First-principles data

In experiments on Cr2SiO4 (Fddd), the volume is 10.89 Å³/atom (diffraction). r2SCANh predicts that Cr2SiO4 (Fddd, No. 70) has an average volume per atom of 10.9 Å3/atom.

r2SCAN+rVV10 predicts that Cs2ZnTe (Fm-3m, No. 225) has an average volume per atom of 43.4 Å3/atom.

r2SCAN+rVV10 predicts that diaspore-type ScO(OH) has an average volume per atom of 9.8 Å3/atom.

DFT (r2SCAN) predicts that HfV2Ga4 (I4/mmm, No. 139) has an average volume per atom of 15.3 Å3/atom.

DFT (r2SCAN) gives ScVMo (Imma, No. 74) an average volume per atom of 17.7 Å3/atom.

DFT (r2SCAN) gives Lu4Hf3O12 (P-1) an average volume per atom of 12.6 Å3/atom.

DFT (r2SCAN) predicts that ZnTi5N6 (C2/m) has an average volume per atom of 9.5 Å3/atom.

DFT (r2SCAN) gives RhAl8 (I4/mmm) an average volume per atom of 15.3 Å3/atom.

DFT (r2SCAN) predicts that CuZn2GaTe4 (I-42m, No. 121) has an average volume per atom of 27.9 Å3/atom.

optB86b-vdW predicts that PdSe6I2 (P-1, No. 2) has an average volume per atom of 28.0 Å3/atom.

DFT (r2SCAN) gives MnFeCo2 (P4/mmm, No. 123) an average volume per atom of 11.5 Å3/atom.

DFT (r2SCAN) predicts that AgCr2S4 (Fd-3m, No. 227) has an average volume per atom of 18.6 Å3/atom.

Measurements on YBi2Cu2O4Se2 (I4/mmm) find a volume of 16.58 Å³/atom (diffraction). r2SCAN+rVV10 predicts that YBi2Cu2O4Se2 (I4/mmm) has an average volume per atom of 16.6 Å3/atom.

Experiment gives CaV4O9 (P4/n) a volume of 12.42 Å³/atom (diffraction). hybrid DFT (HSE06) gives CaV4O9 (P4/n, No. 85) an average volume per atom of 12.6 Å3/atom.

hybrid DFT (HSE06) gives Y2(SeO3)2(SeO4) (C2/c, No. 15) an average volume per atom of 16.5 Å3/atom.

DFT (r2SCAN) gives K3LiPb4 (Cmcm, No. 63) an average volume per atom of 36.6 Å3/atom.